crystal & space group & system & experiment & theory & result \\
\hline
MoZr3CN3 & P4/mmm & - & - & DFT (PBEsol) & elastic constant C33 653.0 GPa; elastic constant C44 132.2 GPa; Poisson's ratio (Hill average) 0.263; longitudinal speed of sound in a polycrystal 7.992 km/s; transverse speed of sound in a polycrystal 4.530 km/s; elastic Debye temperature 665.2 K \\
ScAs & P6_3/mmc & at the lattice parameters of ScSb & - & DFT (r2SCAN) & elastic constant C33 121.4 GPa; elastic constant C44 29.87 GPa; Poisson's ratio (Hill average) 0.118; longitudinal speed of sound in a polycrystal 4.622 km/s; transverse speed of sound in a polycrystal 3.041 km/s; elastic Debye temperature 334.2 K \\
SnZnBr6 & R-3 & - & - & DFT (r2SCAN) & elastic constant C33 64.40 GPa; elastic constant C44 16.48 GPa; Poisson's ratio (Hill average) 0.271; longitudinal speed of sound in a polycrystal 3.094 km/s; transverse speed of sound in a polycrystal 1.734 km/s; elastic Debye temperature 188.9 K \\
Ti5WFe4 & P4/mmm & at 4 GPa & - & DFT (PBEsol) & elastic constant C33 346.0 GPa; elastic constant C44 79.98 GPa; Poisson's ratio (Hill average) 0.327; longitudinal speed of sound in a polycrystal 6.367 km/s; transverse speed of sound in a polycrystal 3.228 km/s; elastic Debye temperature 459.9 K \\
CaLaCo4Ge4 & P4/mmm & - & - & DFT (PBEsol) & elastic constant C33 156.8 GPa; elastic constant C44 77.80 GPa; Poisson's ratio (Hill average) 0.261; longitudinal speed of sound in a polycrystal 5.295 km/s; transverse speed of sound in a polycrystal 3.013 km/s; elastic Debye temperature 394.8 K \\
MgCaLi2I6 & R3 & - & - & DFT (r2SCAN) & elastic constant C33 39.43 GPa; elastic constant C44 11.62 GPa; Poisson's ratio (Hill average) 0.284; longitudinal speed of sound in a polycrystal 2.971 km/s; transverse speed of sound in a polycrystal 1.631 km/s; elastic Debye temperature 167.1 K \\
SnZn2Te3 & P-3m1 & - & - & DFT (PBEsol) & elastic constant C33 90.44 GPa; elastic constant C44 30.38 GPa; Poisson's ratio (Hill average) 0.304; longitudinal speed of sound in a polycrystal 3.664 km/s; transverse speed of sound in a polycrystal 1.945 km/s; elastic Debye temperature 221.2 K \\
Mo2Ru2Nb3 & R-3m & - & - & DFT (r2SCAN) & elastic constant C33 353.9 GPa; elastic constant C44 104.5 GPa; Poisson's ratio (Hill average) 0.322; longitudinal speed of sound in a polycrystal 6.062 km/s; transverse speed of sound in a polycrystal 3.107 km/s; elastic Debye temperature 412.0 K \\
GaY2Sc2N5 & R-3m & at the lattice parameters of Sc2In2GaN5 & - & hybrid DFT (HSE06) & elastic constant C33 473.5 GPa; elastic constant C44 148.9 GPa; Poisson's ratio (Hill average) 0.268; longitudinal speed of sound in a polycrystal 8.661 km/s; transverse speed of sound in a polycrystal 4.878 km/s; elastic Debye temperature 718.7 K \\
SnAl2MgO6 & P-3m1 & - & - & HSE06+D3 & elastic constant C33 50.64 GPa; elastic constant C44 35.36 GPa; Poisson's ratio (Hill average) 0.216 \\
KTlI2 & R-3m & - & - & DFT (PBEsol) & elastic constant C33 19.22 GPa; elastic constant C44 12.03 GPa; Poisson's ratio (Hill average) 0.312; longitudinal speed of sound in a polycrystal 2.184 km/s; transverse speed of sound in a polycrystal 1.141 km/s; elastic Debye temperature 109.1 K \\
Mg4Au3 & I4/mmm & - & - & DFT (PBEsol) & elastic constant C33 118.2 GPa; elastic constant C44 36.02 GPa; Poisson's ratio (Hill average) 0.365 \\
Ir5Ag & P4/mmm & on the lattice of Ir5Cu & - & DFT (r2SCAN) & elastic constant C33 569.9 GPa; elastic constant C44 233.3 GPa; Poisson's ratio (Hill average) 0.290; longitudinal speed of sound in a polycrystal 5.601 km/s; transverse speed of sound in a polycrystal 3.048 km/s; elastic Debye temperature 420.9 K \\
In3Ga4N7 & R3m & - & - & hybrid DFT (HSE06) & elastic constant C33 355.6 GPa; elastic constant C44 66.12 GPa; Poisson's ratio (Hill average) 0.294; Vickers hardness (empirical estimate) 12.11 GPa; longitudinal speed of sound in a polycrystal 6.485 km/s; transverse speed of sound in a polycrystal 3.503 km/s \\
NbZr8 & I4/mmm & - & - & DFT (PBEsol) & elastic constant C33 134.8 GPa; elastic constant C44 32.64 GPa; Poisson's ratio (Hill average) 0.378; longitudinal speed of sound in a polycrystal 4.334 km/s; transverse speed of sound in a polycrystal 1.921 km/s; elastic Debye temperature 232.5 K \\
InPt3Sc4 & R-3m & - & - & DFT (PBEsol) & elastic constant C33 195.8 GPa; elastic constant C44 23.03 GPa; Poisson's ratio (Hill average) 0.377; longitudinal speed of sound in a polycrystal 4.161 km/s; transverse speed of sound in a polycrystal 1.847 km/s; elastic Debye temperature 235.4 K \\
Cu2Co2MoZr3 & P4mm & - & - & DFT (PBEsol) & elastic constant C33 189.2 GPa; elastic constant C44 63.32 GPa; Poisson's ratio (Hill average) 0.358; longitudinal speed of sound in a polycrystal 5.174 km/s; transverse speed of sound in a polycrystal 2.430 km/s; elastic Debye temperature 328.1 K \\
NiTe & I4/m & - & - & DFT (r2SCAN) & elastic constant C33 177.0 GPa; elastic constant C44 41.53 GPa; Poisson's ratio (Hill average) 0.352; longitudinal speed of sound in a polycrystal 3.901 km/s; transverse speed of sound in a polycrystal 1.865 km/s; elastic Debye temperature 230.0 K \\
NiLuC2 & P4/nmm & - & NiLuC2 (monoclinic CDW superstructure, Cm): Debye temperature = 500 K (single crystal, calorimetric, low temperature specific heat) & DFT (r2SCAN) & elastic constant C33 401.4 GPa; elastic constant C44 79.26 GPa; Poisson's ratio (Hill average) 0.273; longitudinal speed of sound in a polycrystal 5.777 km/s; transverse speed of sound in a polycrystal 3.230 km/s; elastic Debye temperature 483.4 K \\
LuYSb & P4/nmm & - & - & DFT (r2SCAN) & elastic constant C33 153.1 GPa; elastic constant C44 37.66 GPa; Poisson's ratio (Hill average) 0.248; longitudinal speed of sound in a polycrystal 3.970 km/s; transverse speed of sound in a polycrystal 2.299 km/s; elastic Debye temperature 252.5 K \\
Co2AgSi4 & R-3m & - & - & DFT (r2SCAN) & elastic constant C33 293.1 GPa; elastic constant C44 18.55 GPa; Poisson's ratio (Hill average) 0.341; longitudinal speed of sound in a polycrystal 5.793 km/s; transverse speed of sound in a polycrystal 2.843 km/s; elastic Debye temperature 393.2 K \\
Cu3RuMg4 & P4/mmm & - & - & DFT (PBEsol) & elastic constant C33 122.3 GPa; elastic constant C44 72.59 GPa; Poisson's ratio (Hill average) 0.308; longitudinal speed of sound in a polycrystal 5.107 km/s; transverse speed of sound in a polycrystal 2.689 km/s; elastic Debye temperature 363.9 K \\
HfRh4Ag2Si & P4/mmm & on the lattice of HfRh4Zn2Si & - & hybrid DFT (HSE06) & elastic constant C33 322.4 GPa; elastic constant C44 106.1 GPa; Poisson's ratio (Hill average) 0.387; longitudinal speed of sound in a polycrystal 5.489 km/s; transverse speed of sound in a polycrystal 2.355 km/s; elastic Debye temperature 329.6 K \\
Fr4ZnP2 & R-3m & on the lattice of Fr4CdP2 & - & DFT (r2SCAN) & elastic constant C33 21.82 GPa; elastic constant C44 4.50 GPa; Poisson's ratio (Hill average) 0.282; longitudinal speed of sound in a polycrystal 1.900 km/s; transverse speed of sound in a polycrystal 1.048 km/s; elastic Debye temperature 95.75 K \\
2H-WS2 & P63/mmc & - & - & rev-vdW-DF2 & elastic constant C33 52.15 GPa; elastic constant C44 17.42 GPa; Poisson's ratio (Hill average) 0.206 \\
Sc5Sb4Te & I4/m & - & - & DFT (r2SCAN) & elastic constant C33 163.4 GPa; elastic constant C44 31.11 GPa; Poisson's ratio (Hill average) 0.245; longitudinal speed of sound in a polycrystal 4.822 km/s; transverse speed of sound in a polycrystal 2.804 km/s; elastic Debye temperature 314.9 K \\
Sr2NiPt3Si4 & P-4m2 & - & - & DFT (PBEsol) & elastic constant C33 177.4 GPa; elastic constant C44 61.21 GPa; Poisson's ratio (Hill average) 0.343; longitudinal speed of sound in a polycrystal 4.553 km/s; transverse speed of sound in a polycrystal 2.227 km/s; elastic Debye temperature 286.6 K \\
Mn2GeI6 & P-31m & - & - & r²SCAN+rVV10 & elastic constant C33 23.10 GPa; elastic constant C44 5.97 GPa; largest spin moment on one atom 4.466 μB; Poisson's ratio (Hill average) 0.262 \\
NiCo2Mo3Si3 & P3m1 & - & - & DFT (PBEsol) & elastic constant C33 304.3 GPa; elastic constant C44 35.55 GPa; Poisson's ratio (Hill average) 0.425; longitudinal speed of sound in a polycrystal 5.865 km/s; transverse speed of sound in a polycrystal 2.116 km/s; elastic Debye temperature 297.0 K \\
Cu5Mo & P-62m & at the lattice parameters of MoPd5 & - & DFT (r2SCAN) & elastic constant C33 126.5 GPa; elastic constant C44 28.28 GPa; Poisson's ratio (Hill average) 0.264; longitudinal speed of sound in a polycrystal 3.423 km/s; transverse speed of sound in a polycrystal 1.940 km/s; elastic Debye temperature 261.3 K \\
BaTa4S6 & P4/mmm & - & - & DFT (r2SCAN) & elastic constant C33 144.3 GPa; elastic constant C44 59.26 GPa; Poisson's ratio (Hill average) 0.236; longitudinal speed of sound in a polycrystal 5.016 km/s; transverse speed of sound in a polycrystal 2.947 km/s; elastic Debye temperature 358.9 K \\
NiHf4As & P4/mcc & - & - & DFT (PBEsol) & elastic constant C33 214.7 GPa; elastic constant C44 82.96 GPa; Poisson's ratio (Hill average) 0.316; longitudinal speed of sound in a polycrystal 4.131 km/s; transverse speed of sound in a polycrystal 2.141 km/s; elastic Debye temperature 271.9 K \\